Computed values

[r2SCAN+U] Co2Na5F12 [P-1]: mass density = 3.20 g/cm³, E_compound − E_competing phases = 1 meV/atom
[GW (G0W0@r2SCAN)] LaWN3 [Pna21]: calculated bandgap = 1.4 eV [observed: LaWN3 (R3c): band gap 1.2 eV (powder)]
[r2SCAN] Os3Nd2Si3 [P4/nmm], no spin: G = 68.3 GPa, tensile modulus = 170 GPa
[PBE] Ca3La2Pb3 [P63/mcm]: calculated bandgap = 0.0 eV
[r2SCAN] Zn2Mn3 [I4/mmm]: largest atomic magnetic moment = 3.87 μ_B, volume magnetization μ0M = 0.00 T, magnitude of the spin polarization at the Fermi level = 0.0 %, energy gain of the FM state over the most stable alternative spin configuration = -78 meV per magnetic atom
[r2SCAN+U] WRuLiO6 [P-421m]: mass density = 6.71 g/cm³, E_compound − E_competing phases = 27 meV/atom
[PBE] BiZnK [P63/mmc]: net magnetic moment μ = 0.0 Bohr magnetons per atom
[PBEsol, harmonic] Al12Ba5 [Immm]: minimum PBEsol ω_opt at Γ (< 0 if imaginary) = 39 cm⁻¹, highest Γ-point phonon frequency without LO-TO splitting (PBEsol) = 336 cm⁻¹, minimum phonon wavenumber over wave vectors that double the unit cell (DFT-PBEsol, negative when imaginary) = 11 cm⁻¹, most negative imaginary-mode wavenumber calculated with the PBEsol functional (0 if none) = 0 cm⁻¹, PBEsol highest phonon frequency ω_max = 336 cm⁻¹, ⟨ωph⟩ from PBEsol = 164 cm⁻¹
[r2SCAN] AlCu3Ti2 [P63/mmc], no spin: mass density = 6.28 g/cm³, cohesive energy (E_coh) = 4.31 eV/atom, density of states at the Fermi level = 1.12 per eV per atom
[r2SCAN] CuSeO4·H2O [P-1]: largest atomic magnetic moment = 0.72 μ_B, volume magnetization μ0M = 0.00 T, energy gain of the FM state over the most stable alternative spin configuration = -1 meV per magnetic atom
[r2SCAN+rVV10] ThSi2 [I41/amd]: formation energy per atom = -0.6 eV/atom [observed: formation enthalpy -42 kcal/mol (Cc (tetragonal, α), 298 K)]
[r2SCAN+U] CoSi2O5 [Cccm]: formation energy per atom = -2.6 eV/atom
[PBEsol against the same mixture] Bi3Ni [Pnma], compare: mixture: PBEsol energy relative to the mixture of competing phases = -31 meV/atom
[r2SCAN] Eu3CaCl4F4 [P4mm]: formation energy per atom = -3.5 eV/atom
[r2SCAN+U] La2CrVO6 [P21/c]: net magnetic moment μ = 0.0 Bohr magnetons per atom
[r2SCAN+rVV10] RhCuTl2Br6 [R-3]: mass density = 6.71 g/cm³, E_compound − E_competing phases = 40 meV/atom, cohesive energy (E_coh) = 2.98 eV/atom